Calculated properties

compound  space group  system  method  remark  result  lab value
HfNbC2  -  (11-20) film, about 8 Å thick ({110} on the underlying cubic axes), with W for the outermost Nb  DFT-PBEsol  -  work function 3.9 eV  -
GaS  R-3m  C substituting for Ga, 7.14% C  rev-vdW-DF2  doubtful: the moment doesn't fit the electron count, so bands are partly filled on this k-mesh  calculated max. energy gap near EF 0.845 eV; calculated gap between the highest occupied and lowest unoccupied levels 0.000 eV  GaS (3-layer polytype, R-3m): band gap 2.55 eV (film, room-temperature photoluminescence)
LiZn  Pm-3m  -  DFT-PBE  -  electronic DOS in a window of about ±0.2 eV centered on the Fermi energy 0.302 states/eV per atom; mean Fermi velocity ⟨vF⟩ 10.41 10⁵ m/s  -
bcc Fe  Im-3m, #229  (001)-oriented surface, 8.5 Å film  DFT (r2SCAN)  -  magnetic moment 2.8 μ_B/atom  -
VHfS₄  Pc, #7  -  mBJ  -  magnetic moment 0.2 μ_B/atom  -
PbBrI  P3m1, #156  -  HSE06@PBE  -  calculated VBM–CBM gap 3.1 eV  -
ordered In₀.₂₅Ga₀.₂₅Al₀.₅N  Cm, #8  (010)-oriented surface, 4.8 Å film  DFT-PBEsol  -  IP 5.4 eV  -
ScIn2Cu3O6  C2/m  (010) surface, 9.8 Å film  PW91  doubtful: it includes the strain energy of another functional's geometry  specific surface energy 0.9 J/m^2  -
B1 YN  -  -  DFT (LDA)  doubtful  isotropic shear modulus μ (Hill approximation) 132.1 GPa; E_VRH 318.9 GPa; elastic constant C11 370.3 GPa; elastic constant C12 86.74 GPa; elastic constant C44 126.1 GPa; polycrystalline Poisson's ratio ν (Hill average) 0.207  -
In₆PAs₅  P1, #1  neutral point defect P_As (site 1 of 5), 24-atom cell, from the pure elements  DFT (LDA)  doubtful: it includes the strain energy of another functional's geometry  E_form 0.1 eV  -
SnSi₅  P3m1, #156  -  DFT-PBE  -  volume per atom 23 Å3/atom  -
Al2NP  R3m  under -1.5% of biaxial strain in the (0001) plane (on the ordered crystal's own axes)  r2SCANh  -  calculated max. energy gap near EF 0.269 eV; calculated gap between the highest occupied and lowest unoccupied levels 0.269 eV  -
Th2SiGeO8  I-4m2  B substituting for Ge, 1 in 4  HSE06+D3(BJ)  -  calculated max. energy gap near EF 4.803 eV; calculated gap between the highest occupied and lowest unoccupied levels 1.165 eV; total magnetization of the cell 1 μ_B; largest single-site spin moment (m_max) 0.185 μ_B  -
BiSbSeTe2  -  sheet  DFT (r2SCAN)  -  length of lattice vector a 4.260 Å; cell length b 7.398 Å; average nearest-neighbor distance 3.004 Å; thickness between the outermost atoms 7.185 Å; average distance d_avg from Se to the 6 nearest atoms 3.070 Å  -
Zr2AlN  P63/mmc  -  DFT (LDA)  doubtful: it includes the strain energy of another functional's geometry  heat of formation -1.4 eV atom⁻¹  -
Cu₂Y  Imma, #74  -  DFT (r2SCAN)  -  heat of formation -0.3 eV atom⁻¹  -
Ni  I4/mmm, #139  -  vdW-DF-C09  -  electronic DOS in a window of about ±0.4 eV centered on the Fermi energy 1.584 states/eV per atom; spin polarization around the Fermi energy -66.53 %; largest single-site spin moment (m_max) 0.632 μ_B  Ni (fcc, Fm-3m): ordered moment 0.6 μB (for Ni, 0 K, neutron diffraction)
Hf₂Ti₃C₂N₃  R3m, #160  neutral point defect V_C (next to 3 Hf and 3 Ti), 40-atom cell, from the pure elements  LAK  doubtful: it includes the strain energy of another functional's geometry  E_form 1.8 eV  -
Ge2SSe  P21/m  sheet, 3 layers  rev-vdW-DF2  doubtful  energy of cleavage 0.5 J/m^2  -
TiGeO₄  Cmmm, #65  -  PBE0  -  calculated lowest direct bandgap 3.682 eV  -
Lu  P6₃/mmc, #194  (0001)-oriented surface, 5.5 Å film  WC  -  electronic DOS in a window of about ±0.2 eV centered on the Fermi energy 2.700 states/eV per atom  -
ordered HfTa₀.₅Nb₀.₅C₂  C2/m, #12  (010)-oriented surface, 6.4 Å film  PET-OMat-S (machine-learned potential)  -  specific surface energy 3.1 J/m^2  -
Sn₃SeTe₂  P-3m1, #164  point defect Sb_Se, under -0.75% of biaxial strain in the (0001) plane ({111} on the underlying cubic axes), 1 in 4  DFT-PBE  -  calculated gap between the highest occupied and lowest unoccupied levels 0.000 eV  -
Cr₅W₂  C2/m, #12  (110)-oriented surface, 4.0 Å film  DFT (r2SCAN)  doubtful  calculated VBM–CBM gap 0.0 eV  -
LaZn2  Imma  (110) surface, 5.9 Å film  DFT-PBEsol  -  work function 3.3 eV  -
NiFeMn  Pmmm, #47  -  DFT-PBEsol  doubtful  length of lattice vector a 2.440 Å; cell length b 3.502 Å; unit cell dimension c 7.337 Å; ρ_calc 8.978 g/cm3; average nearest-neighbor distance 2.410 Å; minimum interatomic distance 2.355 Å  -
PtLi₂F₆  P4₂/mnm, #136  (001)-oriented surface, 18.3 Å film  rSCAN  -  E_vac − E_CBM 4.7 eV  -
K₃P  P6₃/mmc, #194  (0001)-oriented surface, 10.1 Å film  DFT-PBE  -  IP 2.1 eV  -
tetragonal SiS2  I-42d  (110) surface, 13.3 Å film  PBE+D3(BJ)  -  IP 6.7 eV  -
CuCoSi₂  Pmn2₁, #31  -  DFT-PBE  -  volume per atom 13 Å3/atom  -
AlInMgO₄  R3m, #160  (11-20)-oriented surface, 6.6 Å film  DFT (r2SCAN)  -  IP 6.1 eV  -
ordered GaP₀.₅As₀.₅  P3m1, #156  (11-20)-oriented surface, 5.9 Å film  SevenNet-0 (machine-learned potential)  -  specific surface energy 0.6 J/m^2  -